Relaxed structures from a DFT study of Ni on Ce's site in CeO2 (Fm-3m)

They can include metastable forms and reference structures, such as a clean host or a free molecule. Learned potentials proposed many of the starting structures, and made any amorphous part.

A periodic cell (Ce19NiO40, charge +2), relaxed in HSE06 with forces of up to 0.13 eV/Å left:
60
Lattice="-2.7188 5.4377 8.1565 8.1565 5.4377 2.7188 -8.1565 5.4377 -2.7188" pbc="T T T"
O -4.242 6.84 -1.325
Ce -2.707 2.761 -0.005
Ce 0.016 5.43 0.01
Ce -5.363 5.312 0.072
Ce -2.721 8.149 0.055
O -6.805 6.791 1.054
O -1.363 4.128 1.35
O -1.354 9.629 1.287
O 1.383 3.873 1.372
O -4.067 4.064 1.394
O 4.14 4.145 1.384
O 1.361 6.663 1.358
O -4.05 6.775 1.407
O -4.08 9.505 1.383
O -1.347 6.869 1.468
O 1.556 9.331 1.567
Ce 2.746 5.466 2.73
Ni 7.139 5.492 2.738
Ce -5.411 8.172 2.707
Ce 0.086 8.173 2.733
Ce -0.077 2.792 2.772
Ce -2.699 5.485 2.773
Ce -2.718 10.91 2.753
O -9.309 9.351 3.915
O -1.343 4.124 4.019
O -1.347 9.556 4.025
O 1.355 4.079 4.113
O 1.416 6.797 4.056
O 4.121 6.79 4.074
O 6.845 6.797 4.065
O -4.066 6.861 4.112
O -4.031 9.548 4.087
O -6.694 9.555 4.108
O -4.085 12.253 4.104
O -1.369 12.297 4.115
O 1.371 9.515 4.195
O -1.327 6.826 4.3
Ce 0.086 5.351 5.427
Ce -2.73 8.245 5.393
Ce -0.009 10.894 5.405
Ce 2.753 8.146 5.474
Ce -5.436 10.91 5.452
Ce -2.677 13.646 5.507
O -1.292 9.451 6.746
O 1.355 12.27 6.66
O 1.336 6.851 6.791
O -6.69 9.558 6.825
O -4.021 9.55 6.781
O 1.42 9.58 6.849
O -1.401 12.161 6.824
O -4.074 6.799 6.858
O 4.117 9.557 6.858
O -4.141 12.294 6.86
O -1.382 6.717 7.203
Ce 2.754 10.938 8.135
Ce -0.005 13.612 8.148
Ce 0.182 8.324 8.165
O -1.813 6.19 8.306
O 1.368 12.283 9.476
O 4.116 9.639 9.616

A periodic cell (Ce19NiO40, charge +1, net moment 1 μB), relaxed in HSE06 with forces of up to 0.22 eV/Å left:
60
Lattice="-2.7188 5.4377 8.1565 8.1565 5.4377 2.7188 -8.1565 5.4377 -2.7188" pbc="T T T"
O -4.242 6.816 -1.317
Ce -2.71 2.755 0.004
Ce 0.01 5.437 0.015
Ce -2.72 8.172 0.043
Ce -5.372 5.314 0.054
O -6.804 6.79 1.055
O -1.323 9.66 1.296
O 1.379 3.885 1.39
O -4.073 4.072 1.394
O -1.367 4.136 1.362
O 4.129 4.103 1.386
O 1.355 6.652 1.373
O -4.054 6.782 1.42
O -1.349 6.882 1.433
O -4.067 9.506 1.383
O 1.555 9.313 1.574
Ce 2.742 5.443 2.732
Ce -5.408 8.174 2.719
Ce 0.077 8.166 2.742
Ce -0.071 2.795 2.773
Ce -2.697 5.499 2.771
Ni 7.24 5.541 2.754
Ce -2.713 10.902 2.763
O -9.313 9.339 3.93
O -1.355 4.125 4.033
O -1.342 9.55 4.046
O 1.355 4.078 4.126
O -4.073 6.839 4.127
O 1.412 6.797 4.075
O 4.118 6.792 4.078
O 6.843 6.81 4.091
O -6.699 9.536 4.122
O -4.036 9.53 4.09
O -4.062 12.249 4.104
O -1.36 12.294 4.129
O -1.328 6.831 4.202
O 1.373 9.519 4.204
Ce -2.719 8.202 5.444
Ce -5.423 10.896 5.449
Ce -0.007 10.878 5.426
Ce 0.049 5.377 5.474
Ce 2.745 8.146 5.486
Ce -2.671 13.644 5.513
O 1.357 12.25 6.674
O 1.38 6.816 6.808
O -6.69 9.538 6.822
O -1.319 9.501 6.777
O -4.029 9.554 6.795
O -1.405 12.173 6.841
O -4.146 12.308 6.843
O -4.092 6.819 6.873
O -1.355 6.766 6.891
O 1.383 9.536 6.862
O 4.094 9.543 6.863
Ce 0.072 8.21 8.134
O -1.718 6.395 8.22
Ce 2.731 10.898 8.158
Ce -0.014 13.61 8.156
O 1.352 12.256 9.482
O 4.151 9.666 9.622

A periodic cell (Ce19NiO40, net moment 2 μB), relaxed in HSE06 with forces of up to 0.12 eV/Å left:
60
Lattice="-2.7188 5.4377 8.1565 8.1565 5.4377 2.7188 -8.1565 5.4377 -2.7188" pbc="T T T"
O -4.238 6.812 -1.324
Ce -2.686 2.716 -0.003
Ce 0.011 5.435 0.022
Ce -2.704 8.186 0.044
Ce -5.359 5.304 0.06
O -6.796 6.784 1.038
O 1.375 3.908 1.401
O -4.066 4.055 1.382
O -1.371 4.134 1.359
O 4.107 4.112 1.386
O 1.352 6.683 1.38
O -4.053 6.777 1.417
O -1.344 6.841 1.427
O -4.096 9.508 1.381
O -1.386 9.543 1.382
O 1.542 9.353 1.561
Ce 2.732 5.447 2.731
Ce -5.415 8.168 2.707
Ce 0.038 8.183 2.738
Ce -2.693 10.895 2.743
Ce -0.099 2.785 2.775
Ce -2.703 5.491 2.764
Ni 7.461 5.535 2.765
O -9.323 9.37 3.948
O -1.362 4.121 4.042
O 1.343 4.076 4.134
O -4.076 6.834 4.1
O 1.404 6.792 4.085
O 4.107 6.783 4.071
O -6.706 9.542 4.114
O -4.046 9.528 4.085
O -1.34 9.563 4.082
O -4.065 12.248 4.104
O -1.343 6.833 4.197
O 6.814 6.861 4.175
O 1.376 9.514 4.202
O -1.353 12.285 4.164
Ce -2.746 8.203 5.438
Ce -0.008 10.887 5.432
Ce 0.053 5.378 5.467
Ce 2.748 8.138 5.474
Ce -5.427 10.896 5.454
Ce -2.712 13.649 5.525
O 1.353 12.257 6.664
O 1.392 6.819 6.81
O -4.108 6.858 6.798
O -6.693 9.528 6.82
O -1.318 9.519 6.793
O 4.094 9.549 6.822
O -4.027 9.551 6.793
O -4.14 12.262 6.85
O -1.325 6.795 6.861
O 1.39 9.535 6.859
O -1.399 12.195 6.859
Ce 0.081 8.228 8.14
O -1.645 6.511 8.229
Ce 2.752 10.893 8.174
Ce -0.013 13.617 8.16
O 4.082 9.547 9.538
O 1.349 12.25 9.485

A periodic cell (Ce19NiO40, charge -1, net moment 1 μB), relaxed in HSE06:
60
Lattice="-2.7188 5.4377 8.1565 8.1565 5.4377 2.7188 -8.1565 5.4377 -2.7188" pbc="T T T"
O -6.662 6.931 -1.217
Ce -2.772 2.771 0.008
Ce -5.487 5.439 -0.021
Ce -2.771 8.109 -0.013
O -1.393 4.078 1.342
O 1.324 4.107 1.339
O -1.384 6.842 1.339
O 1.327 6.756 1.349
O -1.411 9.626 1.259
O -4.097 4.075 1.373
O 4.052 4.072 1.37
O -6.82 6.795 1.408
O -4.096 6.8 1.377
O 4.047 6.809 1.368
O -4.102 9.512 1.374
O 1.484 9.372 1.508
Ce 0.048 2.699 2.688
Ce -2.719 5.444 2.728
Ce 2.704 5.436 2.713
Ni 7.014 5.441 2.721
Ce -5.445 8.166 2.733
Ce 0.059 8.169 2.698
Ce -2.764 10.894 2.763
O -9.366 9.391 3.934
O -1.386 4.095 4.028
O -1.376 6.787 4.021
O 6.783 6.751 4.022
O -1.359 9.506 4.039
O 1.354 4.069 4.06
O -4.094 6.807 4.131
O 1.356 6.816 4.059
O 4.061 6.802 4.093
O -6.734 9.521 4.084
O -4.049 9.529 4.078
O 1.338 9.526 4.134
O -4.058 12.243 4.077
O -1.362 12.247 4.062
Ce -2.647 8.137 5.44
Ce -5.42 10.874 5.434
Ce -0.007 10.881 5.437
Ce -0.028 5.438 5.455
Ce 2.708 8.155 5.455
Ce -2.656 13.636 5.46
O -1.228 6.936 6.646
O 1.409 6.784 6.802
O -6.759 9.538 6.796
O -4.073 9.466 6.788
O 1.346 9.513 6.809
O 4.053 9.525 6.83
O -1.378 9.553 6.781
O -6.757 12.219 6.793
O -1.378 12.213 6.797
O 1.349 12.227 6.804
O -4.076 12.251 6.79
O -4.135 6.69 6.903
Ce -2.73 10.877 8.143
Ce 2.657 10.866 8.125
Ce -0.041 8.114 8.154
Ce -0.034 13.632 8.157
O 4.061 9.572 9.577

A periodic cell (Ce19NiO40, charge -2), relaxed in HSE06:
60
Lattice="-2.7188 5.4377 8.1565 8.1565 5.4377 2.7188 -8.1565 5.4377 -2.7188" pbc="T T T"
O -6.654 6.93 -1.216
Ce -2.739 2.733 -0.005
Ce -5.469 5.438 -0.028
Ce -2.739 8.145 -0.004
O -1.378 4.065 1.337
O 1.326 4.107 1.344
O -1.378 6.812 1.337
O 1.326 6.768 1.345
O -1.394 9.555 1.324
O -4.089 4.077 1.365
O 4.04 4.071 1.369
O -6.811 6.786 1.412
O -4.089 6.799 1.365
O 4.04 6.805 1.369
O -4.109 9.514 1.371
O 1.503 9.383 1.504
Ce 0.036 2.688 2.683
Ce -2.714 5.438 2.718
Ce 2.697 5.438 2.716
Ni 6.913 5.438 2.722
Ce -5.44 8.16 2.731
Ce 0.035 8.188 2.683
Ce -2.731 10.875 2.736
O -9.365 9.39 3.932
O -1.381 4.095 4.023
O -1.381 6.782 4.023
O 6.762 6.761 4.042
O 1.348 4.066 4.066
O -4.087 6.796 4.102
O 1.348 6.809 4.066
O 4.048 6.8 4.089
O -6.729 9.527 4.083
O -4.042 9.512 4.076
O -1.344 9.508 4.068
O 1.345 9.528 4.132
O -4.041 12.239 4.076
O -1.343 12.245 4.068
Ce -5.4 10.876 5.431
Ce -0.001 10.876 5.449
Ce -0.021 5.438 5.454
Ce -2.663 8.114 5.461
Ce 2.716 8.153 5.45
Ce -2.663 13.638 5.461
O -1.208 6.925 6.65
O -4.119 6.758 6.838
O 1.427 6.786 6.803
O -6.739 9.534 6.787
O -4.054 9.494 6.786
O -1.367 9.542 6.803
O 1.356 9.512 6.816
O 4.069 9.518 6.821
O -6.738 12.218 6.787
O -1.368 12.21 6.802
O 1.356 12.238 6.817
O -4.054 12.259 6.787
Ce -2.721 10.875 8.148
Ce -0.027 8.113 8.159
Ce 2.693 10.875 8.157
Ce -0.027 13.638 8.158
O 4.038 9.556 9.557

A periodic cell (Ce19NiO40, charge -2, net moment 2 μB), relaxed in HSE06 with forces of up to 0.17 eV/Å left:
60
Lattice="-2.7188 5.4377 8.1565 8.1565 5.4377 2.7188 -8.1565 5.4377 -2.7188" pbc="T T T"
O -6.693 6.912 -1.238
Ce -2.733 2.736 -0.012
Ce -5.481 5.435 -0.031
Ce -2.736 8.14 -0.003
O -1.376 4.048 1.339
O -1.383 6.772 1.335
O 1.332 6.772 1.349
O -4.091 4.077 1.359
O 1.325 4.106 1.357
O 4.037 4.074 1.37
O -6.813 6.785 1.408
O -4.091 6.807 1.351
O 4.063 6.794 1.375
O -4.089 9.522 1.364
O -1.379 9.471 1.398
O 1.491 9.399 1.484
Ce 0.022 2.687 2.69
Ce -2.723 5.432 2.712
Ce 2.701 5.437 2.718
Ni 7.267 5.437 2.721
Ce -5.446 8.158 2.723
Ce 0.02 8.185 2.691
Ce -2.724 10.87 2.739
O -1.378 4.093 4.031
O -1.387 6.787 4.027
O -9.408 9.408 3.957
O 1.353 4.062 4.069
O -4.096 6.787 4.064
O 1.348 6.8 4.074
O 4.044 6.8 4.087
O 6.729 6.761 4.052
O -6.753 9.531 4.082
O -4.059 9.509 4.072
O -1.354 9.522 4.098
O 1.342 9.52 4.127
O -4.047 12.231 4.076
O -1.351 12.245 4.073
Ce 2.714 8.152 5.445
Ce -5.416 10.884 5.433
Ce -0.004 10.875 5.449
Ce -0.03 5.44 5.463
Ce -2.684 8.12 5.464
Ce -2.681 13.636 5.46
O -1.218 6.913 6.665
O -4.1 6.84 6.763
O 1.421 6.793 6.802
O -6.749 9.527 6.785
O -4.065 9.537 6.791
O -1.368 9.54 6.817
O 1.355 9.521 6.812
O 4.07 9.513 6.814
O -6.759 12.217 6.788
O -1.371 12.214 6.799
O 1.353 12.244 6.818
O -4.063 12.271 6.788
Ce 2.7 10.883 8.147
Ce -0.032 8.115 8.16
Ce -2.724 10.876 8.151
Ce -0.035 13.642 8.162
O 4.004 9.555 9.545

A periodic cell (Ce19NiO40), relaxed in HSE06 with forces of up to 0.13 eV/Å left:
60
Lattice="-2.7188 5.4377 8.1565 8.1565 5.4377 2.7188 -8.1565 5.4377 -2.7188" pbc="T T T"
O -4.159 6.817 -1.294
Ce -2.703 2.71 0.001
Ce -5.352 5.314 0.041
Ce 0.018 5.434 0.019
Ce -2.728 8.164 0.042
O -6.794 6.789 1.012
O -1.39 9.565 1.345
O 1.363 3.946 1.41
O -4.065 4.063 1.383
O -1.373 4.104 1.357
O 4.093 4.122 1.387
O 1.346 6.689 1.366
O -4.059 6.779 1.44
O -1.35 6.836 1.438
O -4.107 9.506 1.386
O 1.563 9.333 1.57
Ce -0.085 2.778 2.746
Ce 2.72 5.443 2.731
Ce -5.414 8.176 2.718
Ce 0.058 8.187 2.73
Ce -2.711 10.888 2.749
Ce -2.7 5.488 2.777
Ni 6.964 5.457 2.755
O -9.316 9.361 3.928
O -1.352 4.115 4.026
O 1.341 4.073 4.134
O -4.076 6.835 4.135
O 1.391 6.801 4.072
O 4.087 6.792 4.081
O 6.804 6.783 4.104
O -6.701 9.548 4.117
O -4.035 9.525 4.094
O -1.337 9.549 4.068
O -4.044 12.25 4.106
O -1.344 12.285 4.134
O -1.348 6.823 4.214
O 1.379 9.522 4.188
Ce -0.001 10.889 5.414
Ce 0.054 5.385 5.473
Ce 2.756 8.145 5.471
Ce -2.721 8.186 5.462
Ce -5.407 10.899 5.455
Ce -2.686 13.648 5.519
O 1.356 12.263 6.653
O 1.429 6.819 6.806
O -6.686 9.536 6.818
O -4.023 9.519 6.798
O -1.318 9.54 6.781
O 4.107 9.546 6.843
O 1.412 9.555 6.833
O -1.389 12.198 6.841
O -4.103 6.788 6.86
O -1.294 6.811 6.884
O -4.109 12.262 6.851
Ce 0.106 8.24 8.13
Ce 2.738 10.899 8.173
Ce -0.012 13.622 8.153
O -1.421 6.63 8.293
O 1.341 12.262 9.479
O 4.064 9.575 9.585

A periodic cell (Ce19NiO40, charge +1, net moment 3 μB), relaxed in HSE06 with forces of up to 0.14 eV/Å left:
60
Lattice="-2.7188 5.4377 8.1565 8.1565 5.4377 2.7188 -8.1565 5.4377 -2.7188" pbc="T T T"
O -4.239 6.834 -1.336
Ce -2.688 2.74 -0.015
Ce 0.014 5.428 0.018
Ce -5.362 5.307 0.067
Ce -2.692 8.164 0.062
O -6.802 6.784 1.05
O -1.364 4.133 1.344
O 1.387 3.87 1.375
O -4.069 4.062 1.379
O 4.135 4.147 1.395
O 1.362 6.674 1.371
O -4.047 6.775 1.397
O -4.101 9.506 1.375
O -1.401 9.526 1.379
O -1.331 6.833 1.459
O 1.542 9.352 1.555
Ce 2.748 5.468 2.732
Ni 7.31 5.466 2.745
Ce -5.414 8.169 2.693
Ce 0.05 8.18 2.737
Ce -2.703 10.903 2.741
Ce -0.107 2.779 2.776
Ce -2.699 5.481 2.758
O -9.306 9.377 3.932
O -1.35 4.127 4.028
O 1.341 4.083 4.121
O 1.412 6.784 4.07
O 4.115 6.787 4.066
O -4.067 6.852 4.08
O -4.039 9.537 4.08
O -6.696 9.559 4.103
O -1.347 9.566 4.061
O -4.091 12.262 4.103
O 6.82 6.861 4.157
O 1.369 9.511 4.196
O -1.365 12.286 4.156
O -1.335 6.832 4.286
Ce 0.082 5.353 5.428
Ce -2.77 8.239 5.396
Ce -0.013 10.892 5.42
Ce 2.752 8.15 5.464
Ce -5.431 10.909 5.45
Ce -2.707 13.652 5.52
O 1.354 12.275 6.66
O -4.096 6.869 6.787
O 1.34 6.85 6.792
O -1.289 9.459 6.77
O -6.692 9.552 6.81
O -4.017 9.564 6.777
O 4.117 9.562 6.82
O 1.426 9.577 6.868
O -1.397 12.18 6.853
O -4.137 12.26 6.862
O -1.382 6.761 7.14
Ce 0.192 8.326 8.175
Ce 2.785 10.933 8.161
Ce -0.004 13.617 8.152
O -1.773 6.274 8.282
O 4.087 9.533 9.527
O 1.357 12.273 9.477

A periodic cell (Ce19NiO40, charge +3, net moment 3 μB), relaxed in HSE06 with forces of up to 0.20 eV/Å left:
60
Lattice="-2.7188 5.4377 8.1565 8.1565 5.4377 2.7188 -8.1565 5.4377 -2.7188" pbc="T T T"
O -4.264 6.865 -1.331
Ce -2.709 2.787 -0.033
Ce 0.013 5.427 0.009
Ce -5.351 5.314 0.091
Ce -2.732 8.121 0.082
O -6.822 6.784 1.051
O -1.356 4.098 1.341
O 1.377 6.662 1.337
O -1.394 9.59 1.31
O 1.391 3.859 1.354
O -4.059 4.072 1.401
O -4.052 6.767 1.41
O -4.103 9.507 1.372
O -1.336 6.842 1.496
O 1.553 9.322 1.558
Ni 6.955 5.449 2.738
Ce 2.761 5.488 2.723
Ce -5.425 8.182 2.691
Ce 0.095 8.182 2.723
Ce -0.072 2.798 2.765
Ce -2.688 5.476 2.784
Ce -2.754 10.907 2.754
O -9.329 9.361 3.912
O -1.318 4.121 4.008
O 6.839 6.731 4.006
O 1.421 6.789 4.045
O -1.357 9.568 4.019
O 1.353 4.083 4.084
O 4.12 6.808 4.068
O -4.07 6.886 4.091
O -6.706 9.581 4.09
O -4.05 9.563 4.075
O -4.116 12.272 4.109
O -1.385 12.306 4.089
O 1.373 9.512 4.184
O -1.337 6.818 4.376
Ce 0.112 5.349 5.386
Ce -2.742 8.291 5.356
Ce -0.006 10.901 5.382
Ce 2.757 8.157 5.461
Ce -5.454 10.931 5.453
Ce -2.672 13.636 5.501
O -9.798 11.49 5.752
O -1.278 9.386 6.748
O 1.35 12.297 6.65
O 1.282 6.887 6.782
O -6.696 9.586 6.817
O -4.024 9.565 6.768
O 1.454 9.627 6.836
O -1.399 12.139 6.799
O -4.009 6.79 6.862
O 4.145 9.573 6.873
O -4.148 12.301 6.869
O -1.359 6.528 7.407
Ce 2.778 10.992 8.111
Ce -0.005 13.611 8.129
Ce 0.257 8.423 8.17
O 1.431 9.622 9.528
O 1.398 12.315 9.459
O 4.062 9.649 9.642

A periodic cell (Ce19NiO40, charge +6, net moment 2 μB), relaxed in HSE06 with forces of up to 0.17 eV/Å left:
60
Lattice="-2.7188 5.4377 8.1565 8.1565 5.4377 2.7188 -8.1565 5.4377 -2.7188" pbc="T T T"
O -4.08 4.063 -1.315
O -6.791 6.8 -1.323
O -4.078 6.789 -1.333
Ce -5.414 5.44 0.026
Ce -2.719 2.826 0.091
Ce -2.754 8.018 0.076
Ni 0.048 10.96 1.085
O 1.488 4.103 1.304
O 1.466 6.818 1.318
O -4.023 9.469 1.295
O -1.236 9.632 1.255
O 1.324 9.621 1.295
O -4.036 4.067 1.414
O -1.3 4.109 1.392
O -6.795 6.805 1.364
O -4.04 6.773 1.382
O -1.31 6.818 1.393
Ce -2.749 10.836 2.578
Ce 0.053 2.756 2.708
Ce 2.837 5.444 2.655
Ce -5.445 8.132 2.684
Ce 0.044 8.15 2.678
Ce -2.672 5.426 2.783
O 1.444 4.107 4.021
O 1.431 6.775 4.014
O 4.127 6.811 4.005
O -4.161 9.506 4.034
O -1.392 9.501 3.957
O 1.362 9.497 4.036
O -1.379 12.148 3.981
O -4.168 12.162 3.988
O -4.077 6.792 4.081
O 6.877 6.802 4.074
O -7.005 9.494 4.075
O -1.301 4.02 4.186
O -1.31 6.79 4.207
Ce 0.184 5.436 5.231
Ce -2.731 8.342 5.249
Ce -2.73 13.289 5.17
Ce 2.7 8.161 5.388
Ce 0.006 10.856 5.38
Ce -5.523 10.854 5.451
O -1.344 9.447 6.722
O 1.369 9.54 6.746
O -1.357 12.311 6.726
O -3.692 6.714 6.82
O 1.143 6.817 6.78
O -4.095 9.522 6.776
O 1.358 12.206 6.768
O -4.1 12.296 6.753
O 4.083 9.458 6.854
O -2.317 15.269 6.956
O -2.51 6.576 7.301
Ce 2.639 10.882 7.942
Ce -2.68 10.881 8.117
Ce 0.104 8.243 8.213
Ce 0.11 13.506 8.23
O 1.577 9.486 9.441
O 1.543 12.249 9.449
O 4.648 9.711 9.532

A periodic cell (Ce19NiO40, charge +6, net moment 4 μB), relaxed in DD-RSH-CAM with forces of up to 0.16 eV/Å left:
60
Lattice="-2.7188 5.4377 8.1565 8.1565 5.4377 2.7188 -8.1565 5.4377 -2.7188" pbc="T T T"
O -6.798 6.76 -1.363
O -4.071 4.075 -1.322
O -4.073 6.801 -1.323
Ce -5.41 5.438 0.028
Ce -2.735 2.857 0.09
Ce -2.741 8.015 0.088
Ni 0.052 10.883 1.101
O 1.472 4.085 1.319
O -6.787 6.811 1.344
O 1.472 6.796 1.32
O -4.023 9.485 1.296
O -1.263 9.565 1.314
O -4.033 4.081 1.396
O -1.312 4.087 1.4
O -4.034 6.79 1.393
O -1.313 6.795 1.398
O 1.355 9.562 1.351
Ce -2.748 10.872 2.572
Ce 0.055 2.752 2.689
Ce 2.838 5.439 2.657
Ce -5.441 8.139 2.678
Ce 0.053 8.128 2.689
Ce -2.665 5.438 2.809
O 1.447 4.105 4.021
O 1.446 6.776 4.021
O 4.133 6.824 4.014
O 6.89 6.76 4.035
O -4.151 9.549 4.013
O -1.382 9.548 3.979
O -4.149 12.198 4.007
O -1.38 12.196 3.977
O -4.071 6.822 4.104
O -6.99 9.497 4.066
O 1.368 9.504 4.061
O -1.299 4.049 4.201
O -1.301 6.821 4.2
Ce 0.211 5.439 5.226
Ce -2.724 8.42 5.212
Ce -2.72 13.322 5.199
Ce 2.716 8.175 5.396
Ce 0.009 10.874 5.375
Ce -5.515 10.875 5.461
O -1.341 9.46 6.724
O -1.343 12.301 6.722
O -3.674 6.648 6.779
O 1.167 6.819 6.784
O -4.085 9.503 6.765
O 1.374 9.544 6.753
O 4.088 9.489 6.833
O 1.372 12.209 6.756
O -4.087 12.256 6.761
O -2.481 6.575 7.096
O -2.488 15.172 7.096
Ce 2.632 10.878 7.931
Ce -2.674 10.878 8.117
Ce 0.119 8.251 8.226
Ce 0.121 13.503 8.227
O 1.54 9.492 9.439
O 1.54 12.26 9.439
O 4.481 9.667 9.515

A periodic cell (Ce19NiO40, charge +5, net moment 3 μB), relaxed in DD-RSH-CAM with forces of up to 0.13 eV/Å left:
60
Lattice="-2.7188 5.4377 8.1565 8.1565 5.4377 2.7188 -8.1565 5.4377 -2.7188" pbc="T T T"
O -6.772 6.794 -1.363
O -4.067 4.067 -1.337
O -4.049 6.807 -1.332
Ce -5.402 5.445 0.008
Ce -2.716 2.824 0.082
Ce -2.713 8.048 0.072
Ni 0.051 10.94 0.994
O 1.473 4.104 1.331
O -6.781 6.809 1.347
O 1.469 6.819 1.333
O -4.003 9.489 1.308
O -1.251 9.594 1.316
O 1.355 9.595 1.318
O -4.029 4.083 1.363
O -1.308 4.098 1.391
O -4.025 6.796 1.366
O -1.307 6.823 1.395
Ce -2.724 10.87 2.621
Ce 0.051 2.743 2.703
Ce 2.837 5.446 2.666
Ce -5.422 8.134 2.677
Ce 0.053 8.158 2.687
Ce -2.665 5.433 2.775
O 1.459 4.106 4.03
O 1.447 6.777 4.025
O 4.139 6.821 4.025
O -4.143 9.519 4.04
O -1.377 9.527 4.001
O -4.16 12.198 4.022
O -1.368 12.189 4.016
O -4.057 6.8 4.065
O 6.874 6.798 4.091
O -6.988 9.491 4.056
O 1.374 9.506 4.05
O -1.281 4.046 4.178
O -1.295 6.811 4.198
Ce 0.211 5.441 5.229
Ce -2.729 13.368 5.249
Ce -2.725 8.336 5.266
Ce 2.731 8.18 5.391
Ce 0.009 10.87 5.384
Ce -5.486 10.864 5.468
O -1.326 9.427 6.745
O -1.321 12.264 6.745
O -3.829 6.823 6.795
O 1.155 6.823 6.779
O -4.077 9.52 6.779
O 1.4 9.548 6.766
O 4.099 9.499 6.761
O -4.072 12.212 6.778
O 1.401 12.206 6.768
O -2.52 15.04 6.984
O -2.628 6.625 7.217
Ce 2.677 10.875 7.952
Ce -2.674 10.875 8.12
Ce 0.123 8.257 8.229
Ce 0.123 13.495 8.219
O 1.533 9.501 9.449
O 4.383 9.506 9.423
O 1.513 12.251 9.443

A periodic cell (Ce19NiO40, charge +5, net moment 5 μB), relaxed in DD-RSH-CAM with forces of up to 0.29 eV/Å left:
60
Lattice="-2.7188 5.4377 8.1565 8.1565 5.4377 2.7188 -8.1565 5.4377 -2.7188" pbc="T T T"
O -6.761 6.763 -1.401
O -4.049 4.072 -1.329
O -4.048 6.8 -1.329
Ce -5.415 5.437 -0.006
Ce -2.724 2.836 0.101
Ce -2.721 8.043 0.102
Ni 0.053 10.872 0.751
O 1.467 4.082 1.326
O -6.785 6.809 1.327
O 1.467 6.797 1.329
O -4.018 9.494 1.303
O -1.275 9.55 1.331
O 1.392 9.559 1.316
O -4.03 4.081 1.384
O -1.308 4.075 1.403
O -4.032 6.798 1.384
O -1.307 6.792 1.404
Ce -2.706 10.874 2.597
Ce 0.054 2.711 2.678
Ce 2.835 5.437 2.662
Ce -5.424 8.142 2.675
Ce 0.056 8.168 2.675
Ce -2.666 5.436 2.789
O 1.453 4.1 4.021
O 1.453 6.776 4.022
O 4.139 6.824 4.024
O -4.141 9.534 4.033
O -1.37 9.549 3.997
O 1.372 9.504 4.046
O -4.142 12.217 4.033
O -1.376 12.21 4
O -4.06 6.811 4.078
O 6.883 6.756 4.055
O -6.989 9.495 4.059
O -1.298 4.058 4.206
O -1.296 6.824 4.205
Ce 0.22 5.437 5.219
Ce -2.721 8.375 5.243
Ce -2.725 13.384 5.249
Ce 2.731 8.178 5.394
Ce 0.007 10.877 5.376
Ce -5.481 10.877 5.47
O -1.326 9.451 6.735
O -1.325 12.297 6.739
O -3.781 6.823 6.78
O 1.165 6.823 6.774
O -4.07 9.53 6.776
O 1.395 9.55 6.753
O 4.096 9.503 6.797
O -4.068 12.232 6.779
O 1.395 12.207 6.753
O -2.589 6.647 7.226
O -2.595 15.088 7.218
Ce 2.655 10.876 7.94
Ce -2.669 10.875 8.119
Ce 0.122 8.24 8.238
Ce 0.126 13.507 8.24
O 1.522 9.496 9.443
O 1.526 12.249 9.443
O 4.356 9.509 9.501

A periodic cell (Ce19NiO40, charge +4, net moment 4 μB), relaxed in DD-RSH-CAM with forces of up to 0.28 eV/Å left:
60
Lattice="-2.7188 5.4377 8.1565 8.1565 5.4377 2.7188 -8.1565 5.4377 -2.7188" pbc="T T T"
O -6.755 6.754 -1.402
Ce -5.399 5.439 -0.02
Ce -2.684 2.792 0.076
Ce -2.677 8.09 0.072
Ni 0.052 10.871 0.689
O 1.462 4.08 1.337
O -6.782 6.808 1.33
O 1.464 6.794 1.337
O -4.003 9.502 1.315
O 1.404 9.556 1.32
O -4.024 4.077 1.363
O -1.301 4.075 1.393
O -4.023 6.801 1.364
O -1.299 6.801 1.394
O -1.27 9.554 1.361
Ce -2.699 10.879 2.635
Ce 0.056 2.7 2.683
Ce 2.838 5.438 2.669
Ce -5.415 8.13 2.669
Ce 0.059 8.175 2.684
Ce -2.672 5.44 2.754
O 1.462 4.102 4.027
O -4.047 6.809 4.042
O 1.461 6.775 4.027
O 4.151 6.815 4.035
O -1.38 9.538 4.029
O -1.381 12.217 4.031
O 6.887 6.758 4.076
O -6.997 9.496 4.054
O -4.141 9.518 4.053
O 1.374 9.507 4.051
O -4.142 12.238 4.056
O -1.287 4.053 4.191
O -1.288 6.825 4.193
Ce 0.207 5.437 5.223
Ce -2.738 8.315 5.284
Ce -2.739 13.445 5.293
Ce 2.741 8.184 5.39
Ce 0.015 10.877 5.395
Ce -5.47 10.877 5.467
O -3.914 6.777 6.772
O 1.159 6.818 6.773
O -1.315 9.441 6.751
O -6.75 9.512 6.81
O -4.053 9.526 6.785
O 1.413 9.543 6.764
O 4.109 9.509 6.759
O -6.749 12.241 6.81
O -4.052 12.221 6.787
O 1.414 12.208 6.764
O -1.314 12.308 6.752
O -2.639 6.57 7.166
O -2.641 15.18 7.163
Ce 2.711 10.873 7.974
Ce -2.664 10.875 8.129
Ce 0.121 8.239 8.238
Ce 0.121 13.512 8.237
O 1.499 9.5 9.451
O 4.233 9.54 9.489
O 1.504 12.253 9.451
